* Ti₂RuO₆ [P4₂/mnm, no. 136]: r2SCAN meta-GGA V/N 10.5 A^3/atom
* InTi3N3 [P4/nmm]: r²SCAN+rVV10 magnetic moment 0.00 μB/atom
* BiMg₂Se₃F [P2₁/c, no. 14]: r²SCAN+rVV10 V/N 21.5 A^3/atom
* SrTi₂H₆ [P2₁/m, no. 11]: r2SCAN meta-GGA ΔHf -0.53 eV per atom
* Ti₅GeSb₂ [I4/mcm, no. 140]: r2SCAN meta-GGA density 6.57 g cm⁻³, energy relative to competing phases -23 meV atom⁻¹, cohesive energy of the solid 4.71 eV per atom, Fermi-level density of states 0.80 per eV per atom
* Mo₄CrMnFe₂Pt₈ [P4/mmm, no. 123]: r2SCAN meta-GGA V/N 14.7 A^3/atom
* WFe₃Co₈Ga₄ [P4/mmm, no. 123]: r2SCAN meta-GGA (remark: the magnetic order is undecided) largest site-resolved magnetic moment 3.18 Bohr magnetons, saturation magnetic polarisation Js 1.15 T, absolute DOS spin polarization at EF 37 %, lowest energy among non-FM spin configurations, referenced to FM 1 meV per magnetic atom
* Fe₂F₅ [P1̄, no. 2]: r²SCAN+U density 3.71 g cm⁻³, energy relative to competing phases 38 meV atom⁻¹
* ordered Sr₀.₅Ca₀.₅S [Pmmn, no. 59]: r2SCAN meta-GGA bulk modulus B0 56 GPa
* K₂Ba₃Nb₂Re₂O₁₃ [Cmcm, no. 63]: r2SCAN meta-GGA ΔHf -2.60 eV per atom
* Ga (elemental gallium) [Cmcm, no. 63]: r2SCAN meta-GGA V/N 18.1 A^3/atom; vs lab value: volume = 18.68 Å³/atom (257 K, diffraction)
* LaF3 [Pmmn]: r2SCAN meta-GGA G 31 GPa, Young's modulus of elasticity 83 GPa; vs lab value: LaF3 (P-3c1): shear modulus = 46 GPa, Young's modulus = 120 GPa